Calculated properties

Within PET-MAD-S 1.6+D3(BJ) (machine-learned potential), LaH2Cl (space group C2/m) is found to have a V/N of 17.3 A^3/atom.
InNbHf (space group I4mm) was studied in DFT (PBEsol), where its V/N equals 19.9 A^3/atom.
Within r2SCAN meta-GGA, Nb2C (space group P-3m1) is found to have a V/N of 14.1 A^3/atom.
Within DFT (PBEsol), Pb4MgTe2SSe2 (space group I4mm) is found to have a V/N of 28.9 A^3/atom.
Rh2CoGaV12 (space group Fm-3) was studied in DFT (PBEsol), where its V/N equals 12.9 A^3/atom.
Sr2ScBiO6 (space group R-3) was studied in DFT (PBEsol), where its V/N equals 13.8 A^3/atom.
Ni5SiSe2 (space group I4/mmm) was studied in r2SCAN+D3(BJ), where its V/N equals 13.8 A^3/atom.
LuSeH (space group P-6m2) was studied in HSE06 hybrid DFT, where its V/N equals 15.6 A^3/atom.
Within PET-MAD-S 1.6 (machine-learned potential), YPd2Si (space group P63/mmc) is found to have a V/N of 18.0 A^3/atom.
HfZr2O (space group C2) was studied in MACE-MPA-0 (machine-learned potential), where its V/N equals 17.9 A^3/atom.
Within DFT (PBEsol), Ir3Ta (space group R-3m) is found to have a V/N of 14.6 A^3/atom. Experiment gives Ir3Ta (Pm-3m) a volume of 14.67 Å³/atom (diffraction).
Within DFT (PBEsol), Ba3SrSnS5 (space group Cm) is found to have a V/N of 29.5 A^3/atom.
AlHf8 (space group I4/mmm) was studied in MACE-MPA-0 (machine-learned potential), where its V/N equals 21.4 A^3/atom.
LuYbO2Cl2 (space group P2/m) was studied in rev-vdW-DF2, where its V/N equals 18.2 A^3/atom.
Sc4PAsBiSb (space group Imma) was studied in PET-OMat-S (machine-learned potential), where its V/N equals 22.9 A^3/atom.
Within PET-OMat-S (machine-learned potential), Y5PtAu4 (space group P4/mmm) is found to have a V/N of 23.0 A^3/atom.